## Pt3NiSi4 (P21/m), (010) surface, 3.5 Å film
r2SCAN meta-GGA results
calculated band-gap energy: 0.00 eV

## Bi5SbTe8Se, 2D slab
DFT-LDA results
calculated band-gap energy: 0.70 eV

## β-Si3N4, (0001) facet, 5.8 Å film
DFT (PBEsol) results
calculated band-gap energy: 2.30 eV
measured: bulk Si3N4 (amorphous): band gap 5.0 eV (298 K)

## Pb4SnTe5 (R-3m, No. 166), (11-20) facet, 9.1 Å film
rSCAN results
calculated band-gap energy: 1.00 eV
measured: Pb0.8Sn0.2Te (alloy, Fm-3m): band gap 0.21 eV (300 K, p-type, near-surface region, from extrapolation of capacitance curve, electrolyte capacitance-voltage)

## Zn5SSe3Te (Imm2, No. 44), (010) facet, 8.0 Å film
DFT (PBE) results
calculated band-gap energy: 1.87 eV

## ε-GaSe, 2D slab, 2 layers
PBE0@PBE results
calculated band-gap energy: 2.87 eV
measured: GaSe (monolayer, P-6m2): band gap 3.5 eV (monolayer, film, scanning tunnelling spectroscopy)